Compound, Space group, measured, Method, r2SCAN electronic dielectric constant
lutetium chloride, "P6₃/m, No. 176", -, r2SCAN meta-GGA, 3.46
Sr₂SiS₄, "P2₁, No. 4", -, r2SCAN meta-GGA, 4.34
sodium yttrium oxide, "R3̄m, No. 166", -, r2SCAN meta-GGA, 3.35
BaTaNbO6, Pmc21, -, r2SCAN meta-GGA, 4.69
NaPaKr₂Cl₆, "P312, No. 149", -, r2SCAN meta-GGA, 2.40
potassium tantalate, "Pm3̄m, No. 221", "electronic permittivity 4.3 (single crystal, infrared reflectivity)", r2SCAN meta-GGA, 4.90
CuBS2, I-42d, -, r2SCAN meta-GGA, 7.81
rubidium carbonate, "P2₁/c, No. 14", -, r2SCAN meta-GGA, 2.40